C54 TiSi2 (space group Fddd), (100) surface, 6.0 Å film by WC -> near-Fermi-level density of states (DOS, window half-width ≈ 0.2 eV) 0.706 states/eV per atom
TaWMo (space group P3m1) by DFT-PBE -> near-Fermi-level density of states (DOS, window half-width ≈ 0.2 eV) 0.477 states/eV per atom, ⟨v_F⟩ 7.135 10⁵ m/s
La3Pb7 (space group No. 65), (100) surface, 9.5 Å film by PBE+D3(BJ) (remark: doubtful) -> near-Fermi-level density of states (DOS, window half-width ≈ 0.2 eV) 0.613 states/eV per atom
TiMoN2, (10-10) film, about 7 Å thick, with P for the outermost N by DFT-PBEsol -> near-Fermi-level density of states (DOS, window half-width ≈ 0.2 eV) 0.650 states/eV per atom
MoGe (space group No. 198), (001) surface, 10.0 Å film by DFT-PBEsol -> near-Fermi-level density of states (DOS, window half-width ≈ 0.2 eV) 0.700 states/eV per atom
WP2 (tungsten diphosphide) (space group No. 12), (100) surface, 11.2 Å film by rev-vdW-DF2 -> near-Fermi-level density of states (DOS, window half-width ≈ 0.2 eV) 0.476 states/eV per atom
ullmannite-type NiSbSe, (001) surface, 12.1 Å film by DFT (r2SCAN) -> near-Fermi-level density of states (DOS, window half-width ≈ 0.2 eV) 0.420 states/eV per atom
Zr3N2 (space group R-3c) by DFT (r2SCAN) -> near-Fermi-level density of states (DOS, window half-width ≈ 0.2 eV) 0.386 states/eV per atom
L21 VCo2Al by DFT (r2SCAN) -> near-Fermi-level density of states (DOS, window half-width ≈ 0.2 eV) 0.311 states/eV per atom, ⟨v_F⟩ 3.182 10⁵ m/s, spin polarization around the Fermi energy 98.12 %, highest spin moment of any atom 1.101 μ_B [expt.: ordered moment 0.92 μB (for Co)]
WC (space group P63mc), (11-20) surface, 9.4 Å film by DFT (r2SCAN) -> near-Fermi-level density of states (DOS, window half-width ≈ 0.2 eV) 0.431 states/eV per atom
Nb3W2Mo (space group No. 156), (11-20) surface, 9.1 Å film by DFT-PBE -> near-Fermi-level density of states (DOS, window half-width ≈ 0.2 eV) 0.886 states/eV per atom
Li5Mg (space group P-6m2) by DFT-PBEsol -> near-Fermi-level density of states (DOS, window half-width ≈ 0.2 eV) 0.476 states/eV per atom
AlCu (space group R-3m), (11-20) surface, 5.5 Å film by DFT-PBEsol -> near-Fermi-level density of states (DOS, window half-width ≈ 0.2 eV) 0.440 states/eV per atom
Pt2SSe3 (space group No. 10), 2D sheet, 2 layers by PBE+D3(BJ) (remark: doubtful) -> near-Fermi-level density of states (DOS, window half-width ≈ 0.2 eV) 0.146 states/eV per atom
TaNbN2 (space group Imm2), (100) surface, 8.8 Å film by rev-vdW-DF2 -> near-Fermi-level density of states (DOS, window half-width ≈ 0.2 eV) 0.521 states/eV per atom
Pt2SSe2Te (space group P3m1), sheet, 2 layers by PBE+D3(BJ) -> near-Fermi-level density of states (DOS, window half-width ≈ 0.2 eV) 0.248 states/eV per atom